Simulation summary

Calculations on HfZrSe3Te (P3m1) (-0.75% uniaxial strain along [1-100]) with HSE06+D3(BJ) yield a volume of 25 Å³/atom. With BEEF-vdW, we obtain for Nb2NiRu (P4/mmm) a volume of 15 Å³/atom. With GGA-PBEsol, we obtain for PbS (P2_1/m) (P = 3 GPa) a volume of 26 Å³/atom. Experiment gives PbS (Fm-3m) at ambient pressure a volume of 26.06 Å³/atom (250 K, diffraction). With PBEsol+D3(BJ), we obtain for Ga3InS2SeTe (Cm) a volume of 25 Å³/atom. Calculations on CB4Cl6O (R3m) (at 3 GPa) with HSE06+D3(BJ) yield a volume of 18 Å³/atom. Measurements on CB4Cl6O (R3m) at ambient pressure find a volume of 22.69 Å³/atom (292 K, diffraction). Calculations on Bi4Rh4SSe3 (R3) (-0.8% [11-20] uniaxial strain) with HISS+SOC yield a volume of 20 Å³/atom. Calculations on NiRuSi2 (P4mm) with GGA-PBEsol yield a volume of 12 Å³/atom. With GGA-PBEsol, we obtain for CuRu2W (Pmmm) a volume of 14 Å³/atom.